First-principles data

When unstrained Sn4Pd (Ccce) is measured, the volume is 23.55 Å³/atom (diffraction). Calculations on orthorhombic Sn4Pd in Ccce (uniaxial [100] strain of +3%) with PET-MAD-S 1.6 (machine-learned potential) yield a volume of 24 Å3/atom.
Calculations on tetragonal In4Au in I41/a with r²SCAN yield a calculated VBM–CBM gap of 0.0 eV.
With GGA-PBEsol, we obtain for tetragonal Bi3Be4Cs in P4/mmm a volume of 24 Å3/atom.
Calculations on monoclinic ZrAl2BaO6 in P21/c with rigid-ion Morse (force field) yield a volume of 13 Å3/atom.
With r²SCAN, we obtain for rhombohedral HfAlScMgO6 in R3 a C13 of 112.0 GPa, a C33 of 288.2 GPa, a C44 of 91.67 GPa, a ν_VRH of 0.284, an aggregate compressional wave velocity VP of 7.492 km/s and a vt (polycrystal) of 4.113 km/s.
With MACE-MPA-0 (machine-learned potential), we obtain for rhombohedral AlZn2Ca4 in R-3m a formation energy of -0.2 eV per atom.
With r²SCAN, we obtain for monoclinic Ge3Si2C in Cm ((001) in-plane biaxial strain of +2%, no out-of-plane cell relaxation) an avg. NN distance rNN of 2.163 angstrom, a d_min(C–first shell) of 2.032 angstrom and a maximum distance from C to its first-shell neighbors of 2.098 angstrom.
Calculations on hexagonal PbAs in P63/mmc with optPBE-vdW yield a formation energy of 0.1 eV per atom.
With HSE, we obtain for tetragonal Ni5Rh3 in I-4m2 (remark: doubtful) a formation energy of -0.1 eV per atom.
With PBEsol+SOC, we obtain for trigonal PtFe2 in P-3m1 (under an applied pressure of 10 GPa) a magnetic moment of 2.0 Bohr magnetons per atom.
Calculations on trigonal zinc(II) oxide in P3m1 (biaxially strained by +3.6% in the (0001) plane) with r²SCAN yield a strain perpendicular to the (0001) plane of -3.560 %.
With LAK, we obtain for cubic PtBaSi in P213 (remark: doubtful: it includes the strain energy of another functional's geometry) a formation energy of -1.0 eV per atom.
With BEEF-vdW, we obtain for BiSb in R3m a Hill shear modulus of 14.56 GPa, a Young's modulus (Voigt–Reuss–Hill average) of 36.89 GPa, a C11 of 68.99 GPa, a C12 of 20.93 GPa, a C13 of 17.04 GPa and a C33 of 23.89 GPa.
Calculations on trigonal Ag2BaC2O6 in P-3 (at the lattice parameters of PbAg2C2O6) with r2SCAN+rVV10 (remark: doubtful) yield a direction-averaged hole mass mh (harmonic mean) of 2.694 m_0.
With r²SCAN, we obtain for monoclinic Hg3ZnBeTe5 in Pm (biaxially strained by -3% in the (001) plane) a volume of 30 Å3/atom.
With RPA@r2SCAN, we obtain for rhombohedral LaAgO2 in R-3m a formation energy of -2.3 eV per atom.
With GGA-PBEsol, we obtain for rhombohedral zinc metastannate in R-3c a direction-averaged hole mass mh (harmonic mean) of 2.154 m_0.
With GGA-PBEsol, we obtain for ZrW2NbC4 in C2/m (+1.6% biaxial strain in the (001) plane) a volume of 11 Å3/atom.
With DFT-LDA, we obtain for tetragonal Bi2Sc2TeSe in P4mm ((100) in-plane biaxial strain of +2%, no out-of-plane cell relaxation) a calculated VBM–CBM gap of 0.0 eV.
With r2SCAN+D3(BJ), we obtain for triclinic C4H9NO2Se in P-1 (ε = +1% along [010], all other strain components zero) (remark: doubtful) an electron band mass of 2.56 m_0.
With SCAN+rVV10, we obtain for rhombohedral FeV3Nb2 in R-3m (biaxially strained by -0.8% in the (0001) plane) a calculated VBM–CBM gap of 0.0 eV.
Calculations on WNbPt2 in Cmmm (on the lattice of WMoPt2) with optB86b-vdW+SOC yield a calculated VBM–CBM gap of 0.0 eV.
Calculations on orthorhombic MoVB2 in Amm2 with PET-OMat-S (machine-learned potential) yield a lowest zone-center optical phonon frequency (negative if imaginary) of 242.0 cm-1.
With PET-MAD-S 1.6 (machine-learned potential), we obtain for tetragonal GaInK2Te4 in I-4 (ordered I-4 structure with 100% unlike-atom pairs) a volume of 38 Å3/atom.
Calculations on rhombohedral Zn2Ni3Y3N2 in R-3m with HSE yield a density of states within about 0.4 eV of the Fermi energy of 0.290 states/eV per atom.
Calculations on tetragonal CdCoRuV in P4mm with GGA-PBEsol yield a formation energy of 0.0 eV per atom.
Calculations on monoclinic LiH2I in P21/m (biaxially strained by +1.5% in the (001) plane) with rev-vdW-DF2 yield a volume of 20 Å3/atom.
With RPA@PBEsol, we obtain for tetragonal Fe7Ge in I4/mmm (remark: doubtful: it includes the strain energy of another functional's geometry) a formation energy of -0.1 eV per atom.
With GGA-PBEsol, we obtain for MgCd3Se3Te in P3m1 a formation energy of -0.7 eV per atom.
With HSE, we obtain for hexagonal NiLaSb in P63/mmc (biaxially strained by +3.6% in the (10-10) plane) a density of states within about 0.2 eV of the Fermi energy of 0.330 states/eV per atom.
Calculations on monoclinic NbCuO3 in P21/c with HLE16 yield an electron band mass of 1.80 m_0.
With HSE, we obtain for rhombohedral Ga3Co4Ge in R3 (remark: doubtful: it includes the strain energy of another functional's geometry) a formation energy of -0.1 eV per atom.